First-principles data

formula, symmetry, case, theory, remark, result, experimental value
tetragonal ordered In0.4Al0.6As, I-4m2, -, SevenNet-l3i5 (machine-learned potential), -, formation energy -0.38 eV/atom, -
monoclinic CdHgS3SeZn2, Pm, -, LDA, -, hole mass (harmonic mean over directions) 0.154 m_e; energy of mixing from CdHgZn2S4 and CdHgZn2Se4 in the Pm structure 16.34 meV/atom, -
MgSe4Y2 spinel, -, -, PET-OMAD-S (machine-learned potential), -, formation energy -1.70 eV/atom, -
R8 Si, R-3, "neutral interstitial H atom, 32 atoms per supercell", r2SCAN, -, computed gap between filled and empty levels 0.000 eV, -
ZnSiSb2, P3m1, -, LDA, -, density of states within about 0.4 eV of the Fermi level 0.284 states/eV per atom, -
mitrofanovite Pt3Te4, -, "neutral vacant Pt site (next to 3 Pt and 3 Te), 28 atoms per supercell", PBEsol, -, density of states within about 0.4 eV of the Fermi level 0.413 states/eV per atom, -
C54 Si2Ti, -, -, PBEsol, -, lattice constant a 4.758 Å; lattice constant b 8.178 Å; lattice constant c 8.506 Å; density 4.176 g/cm³; mean distance to the nearest neighbour 2.524 Å; shortest distance between two atoms 2.517 Å, "a = 4.8, b = 8.268, c = 8.552 Å (diffraction, on the paper's own axes), density 4.07 g/cm³"
tetragonal ordered Mg0.75Cd0.25Cu2, P-4m2, "neutral Cu-on-Mg antisite defect (next to 12 Cu and 4 Mg), 24 atoms per supercell", r2SCAN, -, density of states within about 0.4 eV of the Fermi level 0.356 states/eV per atom, -
tetragonal ordered Hf0.5Ti0.5O2, I4_1md, "(110) surface plane, t_film = 7.1 Å", PBEsol, -, mean distance to the nearest neighbour 1.911 Å; distance between the film's outermost nuclei 6.651 Å; shortest distance between two atoms 1.804 Å, -
trigonal BaHSiTl, P3m1, "(11-20) surface plane, t_film = 4.5 Å", PBEsol, -, electron affinity 3.35 eV, -
LaOs4As12, Im-3, "neutral As vacancy, 34-atom cell, from the pure elements", optB88-vdW, doubtful: it includes the strain energy of another functional's geometry, formation energy 2.88 eV, -
trigonal Ga2In2Se3Te, P3m1, "Se-site As (site 3 of 3), substituted fraction x = 1/12", PET-OMAD-S+D3(BJ) (machine-learned potential), -, substitution energy 1.26 eV, -
cubic Ag3Al12Au, Im-3m, -, MACE-MPA-0 (machine-learned potential), -, elastic Debye temperature 170.4 K, -
tetragonal GaIn2N3, I-4m2, "(100) surface plane, t_film = 3.4 Å", PBE, -, electron affinity 4.32 eV, -
Pb2TeSe, -, sheet, rev-vdW-DF2, doubtful: the cell and its end members may not have kept one structure, energy of mixing from PbSe and PbTe as such sheets 20.85 meV/atom, -
tetragonal P6PbSn2Zn3, P-4m2, "P-site Se (site 2 of 3), substituted fraction x = 1/12", PBE, -, substitution energy -0.12 eV, -